optB88-vdW run on Ni2Si (Pnma) finished: elastic constant C33 = 316 GPa, elastic constant C44 = 42.6 GPa, elastic constant C66 = 60.4 GPa
revPBE+D3 run on InTi2C MAX phase (remark: without LO-TO splitting) finished: highest zone-center phonon = 662 cm-1
r2SCAN0 run on NaBH4 (P42/nmc) finished: bulk modulus = 22 GPa [measured: bulk modulus 22.2 GPa (tetragonal)]
MS2 run on A15 AuZr3 finished: volume = 21 Å³/atom [measured: volume 20.64 Å³/atom (diffraction)]
HSE06+D3 run on MoVO5 (#85) (remark: D3 may have made this false) finished: calculated band gap = 3.2 eV [measured: band gap 1.6 eV (photoacoustic spectroscopy)]
B3LYP run on MgCs2Ge3Se8 (#19) (remark: it relaxed far from the starting structure) finished: calculated least direct gap = 2.89 eV [measured: band gap 2.04 eV (orthorhombic)]
revTPSS run on antifluorite Rb2S (#225) finished: formation energy = -1.1 eV/atom [measured: formation enthalpy -83.2 kcal/mol (298 K)]
revPBE+D3 run on omega-WB2 finished: formation energy = -0.4 eV/atom
hybrid DFT (HSE06) run on CaSiN2 (#61) finished: formation energy = -1.3 eV/atom
r2SCAN-L run on FeSi-type GaPd finished: volume = 15 Å³/atom [measured: volume 14.68 Å³/atom (295 K, diffraction)]
r2SCANh run on barite-type SrSO4 finished: formation energy = -2.4 eV/atom [measured: formation enthalpy -1453.1 kJ/mol, or -2.5101 eV/atom (298 K)]
DFT (PBE) run on ZnNa2Ge2S6 (#9) (remark: it relaxed far from the starting structure) finished: formation energy = -0.7 eV/atom
LAK run on CdI2-type TiCl2 (remark: it relaxed far from the starting structure) finished: spin moment of Ti = 1.51 μB
vdW-DF-cx run on Mo3Ni2O8 (#186) finished: volume = 11 Å³/atom
r2SCANh run on Magnéli phase Ti4O7 finished: spin moment of Ti = 0.50 μB
rev-vdW-DF2 run on hcp Tb (#194) finished: lattice constant a = 3.573 Å, lattice constant c = 5.603 Å [measured: a = 3.6, c = 5.697 Å (hcp, 297 K, X-ray diffraction)]